DFT results

Calculations on AgIn₃P₂Se₂ [#115] with HSE06+D3 yield an atomic volume of 25.8 Å³/atom.
Calculations on NiCu₃Al₈ [#221] with DFT-r2SCAN yield an atomic volume of 15.5 Å³/atom.
Calculations on GeSi [P-6m2] with r²SCAN+rVV10 yield an atomic volume of 21.2 Å³/atom.
With DFT-r2SCAN, we obtain for Ga5As3Te3 [P31m] an atomic volume of 26.6 Å³/atom.
Calculations on SiTeS [#48] with r²SCAN+D4 yield an atomic volume of 30.2 Å³/atom.
Measurements on CeCo3B2 (P6/mmm) find a volume of 11.23 Å³/atom (diffraction). With DFT-r2SCAN, we obtain for CeCo3B2 [P6/mmm] an atomic volume of 11.0 Å³/atom.
Calculations on Co₂Al₂Te₅ [#194] with r²SCAN+rVV10 yield an atomic volume of 26.1 Å³/atom.
With DFT-r2SCAN, we obtain for ScMg5 [P3m1] an atomic volume of 23.0 Å³/atom.